Simulation summary

Task: estimate the hybrid DFT (HSE06) result for ilmenite CdSnO3 [R-3] (-1.2% uniaxial strain along [1-100]).
Answer: volume 12.9 Å³/atom

Q: What does r2SCAN+rVV10 give for VCo₃ [P6₃/mmc, hexagonal] ((10-10) in-plane biaxial strain of -3%)?
A: The theoretical band gap is 0.00 eV.

Q: What does DFT (PBEsol) give for ordered NaAl₀.₅Ga₀.₅S₂ [C2, monoclinic]?
A: The mean electron mass is 0.35 m_e.

Q: What does DFT (r2SCAN) give for a free-standing 2D crystal of HfSn₂Se₆ (keeping the HfSn₂S₆ lattice)?
A: The mean distance to the nearest neighbour is 2.659 Å, the height between the outermost atoms is 3.293 Å and the mean distance from the Se site to its 3 nearest neighbours is 2.669 Å.

Q: What does MS2 give for Cd3HgS3Se [P4/mmm] (remark: doubtful: it includes the strain energy of another functional's geometry)?
A: The energy of formation is -0.42 eV/atom.

Task: estimate the hybrid DFT (HSE06) result for V₂CrFe [Fm-3m, cubic] ([110]–[001] shear strain: +3%).
Answer: theoretical band gap 0.00 eV

Q: What does rev-vdW-DF2 give for rhombohedral S [R-3] (+0.75% biaxial strain in the (0001) plane)?
A: The volume is 22.7 Å³/atom.
Experimentally, unstrained S (R-3) has a volume of 24.10 Å³/atom (diffraction).

Q: What does DFT (PBEsol) give for Pb₇SSe₄Te₂ [R-3m, rhombohedral] (remark: doubtful)?
A: The mean electron mass is 0.11 m_e.

Task: estimate the MACE-MPA-0 (machine-learned potential) result for Al₄BN₄Sb [R3m, rhombohedral].
Answer: bulk modulus 114 GPa

Task: estimate the DFT (r2SCAN) result for antifluorite lithium sulfide [Fm-3m, cubic].
Answer: bulk modulus 41 GPa
In the lab, Li2S (Fm-3m) shows a bulk modulus of 52 GPa.

Task: estimate the r2SCAN+rVV10 result for PtSCl₂ [P-1, triclinic] ((100) in-plane biaxial strain of -1.2%).
Answer: longest distance from Cl to its first shell of neighbours 2.385 Å and strain normal to the (100) plane 1.650 %

Task: estimate the DFT (PBEsol) result for Si2PN3 [P21] (on the lattice of Ge2PN3).
Answer: onset of strong absorption (10 per μm) 2.247 eV, reflectance at 589 nm 32.45 %, refractive index at 589 nm 3.625, extinction coefficient at 589 nm 0.273, refractive index at 193 nm 2.365 and extinction coefficient at 193 nm 1.844